Simulation summary

InAlTe2 in I4/mcm by SevenNet-l3i5 (machine-learned potential) (remark: without LO-TO splitting) -> top optical phonon 345 cm⁻¹
ordered Mo₀.₅W₀.₅Pt₃Ge₄ in R3 by MACE-MPA-0 (machine-learned potential) -> lowest optical phonon at the zone centre (negative if imaginary) 26.92 cm⁻¹
Sc4As2SbSe in P2/m by PET-OMat-S (machine-learned potential) -> energy of formation -1.3 eV per atom
ordered Na₀.₅Li₀.₅NbTe₂ in P3̄m1 by PET-OMat-S (machine-learned potential) -> lowest optical phonon at the zone centre (negative if imaginary) 28.85 cm⁻¹
ordered BeHg₀.₅Zn₀.₅Te₀.₅Se₁.₅ in Cm, +1.6% biaxial strain in the (001) plane by PET-MAD-S 1.6 (machine-learned potential) -> energy relative to the unstrained cell 3.597 meV/atom, mean in-plane stress, positive in tension 1.572 GPa
rock-salt YN in Fm-3m, -1.5% biaxial strain in the (111) plane, other dimensions held by revTPSS (remark: doubtful: the gap is so narrow that the bands may be crossed or inverted) -> theoretical band gap 0.1 eV [expt.: unstrained YN (Fm-3m): band gap = 1.5 eV]
β-nickel monoaluminide by DFT (LDA) -> density of states within about 0.2 eV of the Fermi level 0.404 states/eV per atom, mean Fermi velocity 7.536 10⁵ m/s
ReSnS₄ in P3m1 by r²SCAN+rVV10 -> energy of formation -0.4 eV per atom
TiGd₃O in P4̄m2 by SevenNet-0 (machine-learned potential) -> energy of formation -1.0 eV per atom
Lu₂AsBi in P4/nmm by DFT-HSE06 -> lowest optical phonon at the zone centre (negative if imaginary) -32.26 cm⁻¹
Magnéli phase V₉O₁₇, -0.75% biaxial strain in the (001) plane by DFT-HSE06 (remark: doubtful: the cells may differ in a second way, such as a distortion that only some of them made, so their differences needn't come from the stated change) -> largest spin moment on one atom 1.367 μB
gamma-glycine (C2H5NO2) in P31, at 2 GPa by MACE-MPA-0+D3(BJ) (machine-learned potential) -> volume 8 Å³ per atom [expt.: C2H5NO2 (P31) at ambient pressure: volume = 7.71 Å³/atom (100 K, diffraction)]
Ni₁₂CoMn₃ in P4/mmm by DFT-PBEsol -> volume 11 Å³ per atom
Na2CdSTe in P3m1 by BEEF-vdW -> volume 27 Å³ per atom
AgSc₅S₈ in F4̄3m by SevenNet-l3i5 (machine-learned potential) -> energy of formation -1.7 eV per atom
Co8Ag in I4/mmm, on the lattice of Ir8Ag by DFT-PBEsol -> net moment 1.7 μB per atom
ordered ScHf₂.₅Zr₀.₅N₄ in I4/mmm, -2% biaxial strain in the (110) plane by DFT-r2SCAN -> volume 11 Å³ per atom
Zn₃CoTi₈ in P4/mmm by DFT-PBEsol -> density of states within about 0.4 eV of the Fermi level 0.896 states/eV per atom, spin polarisation near the Fermi level -0.48 %, largest spin moment on one atom 0.378 μB
TaLi₃Se₄ in I4̄2m by PET-OMAD-S (machine-learned potential) -> bulk modulus 26 GPa
Ni₃Fe₄Pt in C2 by PET-OMat-S (machine-learned potential) -> shear modulus (Hill average) 67.25 GPa, Young's modulus (Hill average) 177.4 GPa, Poisson's ratio (Hill average) 0.319, longitudinal speed of sound in a polycrystal 4.952 km/s, transverse speed of sound in a polycrystal 2.554 km/s, elastic Debye temperature 372.2 K
Mo₂ZrS₈ in C2/m by PBEsol+DMFT -> theoretical band gap 0.0 eV
ZnPt₂Co in P4mm by MACE-MPA-0 (machine-learned potential) -> lowest optical phonon at the zone centre (negative if imaginary) 73.38 cm⁻¹
Al₄ScY₃ in Im3̄m by r²SCAN-L -> theoretical band gap 0.0 eV
Ti8GaC4 in I4/m by DFT-PBEsol -> volume 13 Å³ per atom
Au₆GeSO₈ in I4₁/amd by MACE-MPA-0 (machine-learned potential) -> volume 14 Å³ per atom
Cd2HgZnS4 in Cm by DFT-r2SCAN -> mean electron mass 0.13 electron masses
AsSeBr in P6₃mc by r²SCAN+D3(BJ) -> energy of formation -0.4 eV per atom
NiV₇ in I4/mmm by DFT-r2SCAN -> density of states within about 0.2 eV of the Fermi level 0.919 states/eV per atom
C14H14Br2N2OZn in P-1 by rVV10 (remark: doubtful) -> hole mass (harmonic mean over directions) 2.424 m_e
ordered Ni₂Sn₀.₅Si₀.₅O₄ in F4̄3m, spins tetrahedral by DFT-PBEsol -> theoretical smallest direct gap 0.768 eV
RuIr3Ni4Ge4 in P3m1 by PET-OMat-S (machine-learned potential) -> volume 14 Å³ per atom
Cr₃Ta₄ in I4/mmm by PET-OMat-S (machine-learned potential) -> shear modulus (Hill average) 59.96 GPa, Young's modulus (Hill average) 164.2 GPa, elastic constant C11 334.8 GPa, elastic constant C12 149.2 GPa, elastic constant C13 146.2 GPa, elastic constant C33 335.7 GPa